{"compound": "AgInTe2", "space_group": "I-42d", "system": "Mo substituting for In, 1 in 8", "method": "HSE06", "theoretical maximum gap around the Fermi energy [eV]": 0.625, "theoretical E_gap (HOMO-LUMO) [eV]": 0.625, "net spin magnetic moment per cell [Bohr magnetons]": 1, "maximum local spin moment [Bohr magnetons]": 0.834, "experimental value": "undoped AgInTe2 (I-42d): band gap 1.03 eV"}
{"compound": "In2B5N7", "space_group": "Cm", "system": "B-site Ga (GaB) (site 4 of 5), 1 in 15", "method": "PBE0-1/3", "theoretical maximum gap around the Fermi energy [eV]": 3.170, "theoretical E_gap (HOMO-LUMO) [eV]": 3.170}
{"compound": "InAl4PAs4", "space_group": "Imm2", "system": "Ga substituting for Al (site 2 of 4), 1 in 20", "method": "PBEsol", "theoretical maximum gap around the Fermi energy [eV]": 1.197, "theoretical E_gap (HOMO-LUMO) [eV]": 1.197}
{"compound": "AgAlSe2", "space_group": "P-4m2", "system": "Ag-site Pb (PbAg), 1 in 8", "method": "PBEsol+D3(BJ)", "theoretical maximum gap around the Fermi energy [eV]": 0.868, "theoretical E_gap (HOMO-LUMO) [eV]": 0.000, "experimental value": "undoped AgAlSe2 (I-42d): band gap 2.5 eV"}
{"compound": "ordered Mg0.75Zn0.25O", "space_group": "C2/c", "system": "Mg-site In (InMg) (site 2 of 2), 1 in 12", "method": "HSE06", "theoretical maximum gap around the Fermi energy [eV]": 3.897, "theoretical E_gap (HOMO-LUMO) [eV]": 0.000}
{"compound": "Ca3InN3", "space_group": "P63/m", "system": "neutral In vacancy (VIn), 28-atom cell", "method": "HSE06", "remark": "doubtful", "theoretical maximum gap around the Fermi energy [eV]": 0.833}
{"compound": "ordered Ge1.5Si1.5N4", "space_group": "Cc", "method": "LDA", "theoretical maximum gap around the Fermi energy [eV]": 3.374, "theoretical E_gap (HOMO-LUMO) [eV]": 3.374}
{"compound": "Ag2O3", "space_group": "Fdd2", "system": "Ag-site Mo (MoAg), 1 in 12", "method": "HSE06", "theoretical maximum gap around the Fermi energy [eV]": 1.173, "theoretical E_gap (HOMO-LUMO) [eV]": 0.000}